Simulation summary

Within Boltzmann equation in r²SCAN+rVV10, cubic tin arsenide (Sn$_3$As$_4$) in P$\bar{4}$3m (temperature: 300) is found to have a mean lattice thermal conductivity at 300 K by the Boltzmann equation in r2SCAN of 9.51 W/(m K), a lattice thermal conductivity in its worst direction at 300 K by the Boltzmann equation in r2SCAN of 9.51 W/(m K), a ratio of the best direction's lattice thermal conductivity to the worst's at 300 K by the Boltzmann equation in r2SCAN of 1.00, a mean width of the phonons, as a share of their frequency, at 300 K by the Boltzmann equation in r2SCAN of 0.50 % and a share of the lattice thermal conductivity that is tunnelling between modes at 300 K by the Boltzmann equation in r2SCAN of 1.00 %.
trigonal ordered W$_{0.5}$Mo$_{0.5}$S$_2$ in P$\bar{3}$m1 (temperature: 300) was studied in Boltzmann equation in r²SCAN+rVV10, where its mean lattice thermal conductivity at 300 K by the Boltzmann equation in r2SCAN equals 97.19 W/(m K), its lattice thermal conductivity in its worst direction at 300 K by the Boltzmann equation in r2SCAN equals 1.01 W/(m K), its ratio of the lattice thermal conductivity in r2SCAN with dispersion forces at 300 K in the best direction to that in the worst equals 143.7, its mean width of the phonons, as a share of their frequency, in r2SCAN with dispersion forces at 300 K equals 0.2 % and its share of the lattice thermal conductivity that is tunnelling between modes at 300 K by the Boltzmann equation in r2SCAN equals 0.06 %.
hexagonal AlSi$_2$ON$_3$ in P6$_3$/m (temperature: 300, grain: 20) was studied in Boltzmann equation in r²SCAN, where its mean lattice thermal conductivity at 300 K by the Boltzmann equation in r2SCAN equals 64.60 W/(m K), its lattice thermal conductivity in its worst direction at 300 K by the Boltzmann equation in r2SCAN equals 24.59 W/(m K), its ratio of the best direction's lattice thermal conductivity to the worst's at 300 K by the Boltzmann equation in r2SCAN equals 5.88, its mean width of the phonons, as a share of their frequency, at 300 K by the Boltzmann equation in r2SCAN equals 0.30 %, its share of the lattice thermal conductivity that is tunnelling between modes at 300 K by the Boltzmann equation in r2SCAN equals 3.12 % and its mean lattice thermal conductivity in r2SCAN at 300 K in grains of 20 nm equals 15.0 W/(m K).
Within Boltzmann equation in r²SCAN, orthorhombic ordered Mg$_{0.5}$Zn$_{0.5}$O in Pmc2$_1$ (temperature: 300) is found to have a mean lattice thermal conductivity at 300 K by the Boltzmann equation in r2SCAN of 33.23 W/(m K), a lattice thermal conductivity in r2SCAN at 300 K in the worst direction of 28.2 W/(m K), a ratio of the best direction's lattice thermal conductivity to the worst's at 300 K by the Boltzmann equation in r2SCAN of 1.38, a mean width of the phonons, as a share of their frequency, at 300 K by the Boltzmann equation in r2SCAN of 0.83 % and a share of the lattice thermal conductivity that is tunnelling between modes at 300 K by the Boltzmann equation in r2SCAN of 0.50 %.
monoclinic lead tin selenide (PbSnSe$_2$) in P2$_1$/c (temperature: 300) was studied in Boltzmann equation in r²SCAN+rVV10, where its mean lattice thermal conductivity at 300 K by the Boltzmann equation in r2SCAN equals 1.02 W/(m K), its lattice thermal conductivity in its worst direction at 300 K by the Boltzmann equation in r2SCAN equals 0.59 W/(m K), its ratio of the best direction's lattice thermal conductivity to the worst's at 300 K by the Boltzmann equation in r2SCAN equals 2.37, its mean width of the phonons, as a share of their frequency, at 300 K by the Boltzmann equation in r2SCAN equals 2.90 % and its share of the lattice thermal conductivity that is tunnelling between modes at 300 K by the Boltzmann equation in r2SCAN equals 10.45 %.
Within Boltzmann equation in r²SCAN+rVV10, monoclinic indium selenide (In$_4$Se$_5$) in C2 (temperature: 300) is found to have a mean lattice thermal conductivity at 300 K by the Boltzmann equation in r2SCAN of 0.96 W/(m K), a mean width of the phonons, as a share of their frequency, at 300 K by the Boltzmann equation in r2SCAN of 7.95 % and a share of the lattice thermal conductivity that is tunnelling between modes at 300 K by the Boltzmann equation in r2SCAN of 15.25 %.
Within Boltzmann equation in r²SCAN, orthorhombic ordered Hf$_{0.5}$Zr$_{0.5}$O$_2$ in Cmmm (temperature: 300, grain: 20) is found to have a mean lattice thermal conductivity at 300 K by the Boltzmann equation in r2SCAN of 19.93 W/(m K), a lattice thermal conductivity in its worst direction at 300 K by the Boltzmann equation in r2SCAN of 15.16 W/(m K), a ratio of the best direction's lattice thermal conductivity to the worst's at 300 K by the Boltzmann equation in r2SCAN of 1.83, a mean width of the phonons, as a share of their frequency, at 300 K by the Boltzmann equation in r2SCAN of 1.73 %, a share of the lattice thermal conductivity that is tunnelling between modes at 300 K by the Boltzmann equation in r2SCAN of 1.47 % and a mean lattice thermal conductivity in r2SCAN at 300 K in grains of 20 nm of 7.7 W/(m K).
cubic silver tantalum telluride (Ag$_3$TaTe$_4$) in P$\bar{4}$3m (temperature: 300) was studied in Boltzmann equation in r²SCAN+rVV10, where its mean lattice thermal conductivity at 300 K by the Boltzmann equation in r2SCAN equals 2.18 W/(m K), its lattice thermal conductivity in its worst direction at 300 K by the Boltzmann equation in r2SCAN equals 2.18 W/(m K), its ratio of the best direction's lattice thermal conductivity to the worst's at 300 K by the Boltzmann equation in r2SCAN equals 1.00, its mean width of the phonons, as a share of their frequency, at 300 K by the Boltzmann equation in r2SCAN equals 2.15 % and its share of the lattice thermal conductivity that is tunnelling between modes at 300 K by the Boltzmann equation in r2SCAN equals 2.35 %.
Within Boltzmann equation in r²SCAN, Rb4KTlCd2Ga2Se8 in P21 (temperature: 300) is found to have a mean lattice thermal conductivity at 300 K by the Boltzmann equation in r2SCAN of 0.25 W/(m K), a lattice thermal conductivity in its worst direction at 300 K by the Boltzmann equation in r2SCAN of 0.20 W/(m K), a ratio of the best direction's lattice thermal conductivity to the worst's at 300 K by the Boltzmann equation in r2SCAN of 1.60, a mean width of the phonons, as a share of their frequency, in r2SCAN at 300 K of 6.0 % and a share of the lattice thermal conductivity that is tunnelling between modes in r2SCAN at 300 K of 58 %.
Within Boltzmann equation in r²SCAN+rVV10, zinc-blende BN (temperature: 300, grain: 2) is found to have a mean lattice thermal conductivity at 300 K by the Boltzmann equation in r2SCAN of 867.82 W/(m K), a lattice thermal conductivity in its worst direction at 300 K by the Boltzmann equation in r2SCAN of 867.82 W/(m K), a ratio of the best direction's lattice thermal conductivity to the worst's at 300 K by the Boltzmann equation in r2SCAN of 1.00, a mean width of the phonons, as a share of their frequency, at 300 K by the Boltzmann equation in r2SCAN of 0.00 % and a share of the lattice thermal conductivity that is tunnelling between modes at 300 K by the Boltzmann equation in r2SCAN of 0.00 %. In the lab, it shows a thermal conductivity of 6 W/(cm K) (cubic, 300 K).
BaAgP in P63/mmc (temperature: 300) was studied in Boltzmann equation in r²SCAN+rVV10, where its mean lattice thermal conductivity at 300 K by the Boltzmann equation in r2SCAN equals 4.33 W/(m K), its lattice thermal conductivity in its worst direction at 300 K by the Boltzmann equation in r2SCAN equals 4.30 W/(m K), its ratio of the best direction's lattice thermal conductivity to the worst's at 300 K by the Boltzmann equation in r2SCAN equals 1.02, its mean width of the phonons, as a share of their frequency, at 300 K by the Boltzmann equation in r2SCAN equals 1.24 % and its share of the lattice thermal conductivity that is tunnelling between modes at 300 K by the Boltzmann equation in r2SCAN equals 2.04 %.
rhombohedral calcium gallium nitride (CaGa$_2$N$_2$) in R$\bar{3}$m (temperature: 300) was studied in Boltzmann equation in r²SCAN, where its mean lattice thermal conductivity at 300 K by the Boltzmann equation in r2SCAN equals 22.50 W/(m K), its lattice thermal conductivity in its worst direction at 300 K by the Boltzmann equation in r2SCAN equals 20.67 W/(m K), its ratio of the best direction's lattice thermal conductivity to the worst's at 300 K by the Boltzmann equation in r2SCAN equals 1.13, its mean width of the phonons, as a share of their frequency, at 300 K by the Boltzmann equation in r2SCAN equals 1.22 % and its share of the lattice thermal conductivity that is tunnelling between modes at 300 K by the Boltzmann equation in r2SCAN equals 0.73 %.
orthorhombic magnesium tin selenide (Mg$_2$SnSe$_4$) in Cmmm (temperature: 300) was studied in Boltzmann equation in r²SCAN+rVV10, where its mean lattice thermal conductivity at 300 K by the Boltzmann equation in r2SCAN equals 3.36 W/(m K), its lattice thermal conductivity in r2SCAN with dispersion forces at 300 K in the worst direction equals 2.32 W/(m K), its ratio of the lattice thermal conductivity in r2SCAN with dispersion forces at 300 K in the best direction to that in the worst equals 2.3, its mean width of the phonons, as a share of their frequency, in r2SCAN with dispersion forces at 300 K equals 2.5 % and its share of the lattice thermal conductivity that is tunnelling between modes at 300 K by the Boltzmann equation in r2SCAN equals 5.16 %.
Cs2RbCdGaTe4 in P212121 (temperature: 300) was studied in Boltzmann equation in r²SCAN, where its mean lattice thermal conductivity at 300 K by the Boltzmann equation in r2SCAN equals 0.26 W/(m K), its lattice thermal conductivity in its worst direction at 300 K by the Boltzmann equation in r2SCAN equals 0.22 W/(m K), its ratio of the best direction's lattice thermal conductivity to the worst's at 300 K by the Boltzmann equation in r2SCAN equals 1.39, its mean width of the phonons, as a share of their frequency, in r2SCAN at 300 K equals 4.2 % and its share of the lattice thermal conductivity that is tunnelling between modes in r2SCAN at 300 K equals 36 %.
chalcopyrite CuBSe$_2$ (temperature: 300) was studied in Boltzmann equation in r²SCAN, where its mean lattice thermal conductivity at 300 K by the Boltzmann equation in r2SCAN equals 7.24 W/(m K), its lattice thermal conductivity in its worst direction at 300 K by the Boltzmann equation in r2SCAN equals 6.90 W/(m K), its ratio of the best direction's lattice thermal conductivity to the worst's at 300 K by the Boltzmann equation in r2SCAN equals 1.15, its mean width of the phonons, as a share of their frequency, at 300 K by the Boltzmann equation in r2SCAN equals 1.38 % and its share of the lattice thermal conductivity that is tunnelling between modes at 300 K by the Boltzmann equation in r2SCAN equals 2.65 %.
Within Boltzmann equation in r²SCAN, tetragonal TlGaGeSiO$_6$ in I4$_1$/a (temperature: 300) is found to have a mean lattice thermal conductivity at 300 K by the Boltzmann equation in r2SCAN of 0.74 W/(m K), a lattice thermal conductivity in its worst direction at 300 K by the Boltzmann equation in r2SCAN of 0.71 W/(m K), a ratio of the best direction's lattice thermal conductivity to the worst's at 300 K by the Boltzmann equation in r2SCAN of 1.11, a mean width of the phonons, as a share of their frequency, in r2SCAN at 300 K of 7.4 % and a share of the lattice thermal conductivity that is tunnelling between modes in r2SCAN at 300 K of 76 %.
orthorhombic Ba$_3$SiTe$_5$ in Pnma (temperature: 300) was studied in Boltzmann equation in r²SCAN+rVV10, where its mean lattice thermal conductivity at 300 K by the Boltzmann equation in r2SCAN equals 0.39 W/(m K), its lattice thermal conductivity in its worst direction at 300 K by the Boltzmann equation in r2SCAN equals 0.37 W/(m K), its ratio of the best direction's lattice thermal conductivity to the worst's at 300 K by the Boltzmann equation in r2SCAN equals 1.06, its mean width of the phonons, as a share of their frequency, in r2SCAN with dispersion forces at 300 K equals 4.2 % and its share of the lattice thermal conductivity that is tunnelling between modes in r2SCAN with dispersion forces at 300 K equals 40 %.
trigonal ordered Mg$_{0.5}$Cd$_{0.5}$S in P3m1 (temperature: 300) was studied in Boltzmann equation in r²SCAN+rVV10, where its mean lattice thermal conductivity at 300 K by the Boltzmann equation in r2SCAN equals 7.63 W/(m K), its lattice thermal conductivity in r2SCAN with dispersion forces at 300 K in the worst direction equals 3.08 W/(m K), its ratio of the lattice thermal conductivity in r2SCAN with dispersion forces at 300 K in the best direction to that in the worst equals 3.2 and its share of the lattice thermal conductivity that is tunnelling between modes at 300 K by the Boltzmann equation in r2SCAN equals 2.18 %.
Within Boltzmann equation in r²SCAN, thortveitite-type Y$_2$Si$_2$O$_7$ (temperature: 300) is found to have a mean lattice thermal conductivity at 300 K by the Boltzmann equation in r2SCAN of 8.44 W/(m K), a lattice thermal conductivity in its worst direction at 300 K by the Boltzmann equation in r2SCAN of 6.35 W/(m K), a ratio of the best direction's lattice thermal conductivity to the worst's at 300 K by the Boltzmann equation in r2SCAN of 1.68, a mean width of the phonons, as a share of their frequency, at 300 K by the Boltzmann equation in r2SCAN of 1.86 % and a share of the lattice thermal conductivity that is tunnelling between modes at 300 K by the Boltzmann equation in r2SCAN of 3.48 %. In experiments on Y2Si2O7 (C2/m), the thermal conductivity is 6.3 W/(m K) (polycrystal, 295 K, steady-state thermoreflectance).
Within Boltzmann equation in r²SCAN, rhombohedral Al$_3$V$_8$(BO$_3$)$_{11}$ in R32 (temperature: 300) (remark: without scattering by spins) is found to have a mean lattice thermal conductivity at 300 K by the Boltzmann equation in r2SCAN of 15.77 W/(m K).
Within Boltzmann equation in r²SCAN, orthorhombic MnGe$_2$O$_5$ in Pnma (temperature: 300) (remark: without scattering by spins) is found to have a mean lattice thermal conductivity at 300 K by the Boltzmann equation in r2SCAN of 4.60 W/(m K), a lattice thermal conductivity in r2SCAN at 300 K in the worst direction of 1.96 W/(m K) and a ratio of the lattice thermal conductivity in r2SCAN at 300 K in the best direction to that in the worst of 5.
hexagonal mercury zinc selenide (Hg$_3$Zn$_4$Se$_7$) in P6$_3$ (temperature: 300) was studied in Boltzmann equation in r²SCAN, where its mean lattice thermal conductivity at 300 K by the Boltzmann equation in r2SCAN equals 0.80 W/(m K), its lattice thermal conductivity in its worst direction at 300 K by the Boltzmann equation in r2SCAN equals 0.69 W/(m K), its ratio of the best direction's lattice thermal conductivity to the worst's at 300 K by the Boltzmann equation in r2SCAN equals 1.48, its mean width of the phonons, as a share of their frequency, at 300 K by the Boltzmann equation in r2SCAN equals 4.11 % and its share of the lattice thermal conductivity that is tunnelling between modes at 300 K by the Boltzmann equation in r2SCAN equals 21.11 %.
hexagonal ordered W$_{0.25}$Mo$_{0.75}$Se$_2$ in P6$_3$/mmc (temperature: 300) was studied in Boltzmann equation in r²SCAN+rVV10 (remark: relaxed again to a volume 10% larger than its try's), where its mean lattice thermal conductivity at 300 K by the Boltzmann equation in r2SCAN equals 27.32 W/(m K), its mean width of the phonons, as a share of their frequency, in r2SCAN with dispersion forces at 300 K equals 0.3 % and its share of the lattice thermal conductivity that is tunnelling between modes at 300 K by the Boltzmann equation in r2SCAN equals 0.55 %.
cubic Sr$_2$HgSn intermetallic in Fm$\bar{3}$m (temperature: 300) was studied in Boltzmann equation in r²SCAN, where its mean lattice thermal conductivity at 300 K by the Boltzmann equation in r2SCAN equals 0.85 W/(m K), its lattice thermal conductivity in its worst direction at 300 K by the Boltzmann equation in r2SCAN equals 0.85 W/(m K), its ratio of the best direction's lattice thermal conductivity to the worst's at 300 K by the Boltzmann equation in r2SCAN equals 1.00, its mean width of the phonons, as a share of their frequency, at 300 K by the Boltzmann equation in r2SCAN equals 5.59 % and its share of the lattice thermal conductivity that is tunnelling between modes at 300 K by the Boltzmann equation in r2SCAN equals 12.14 %.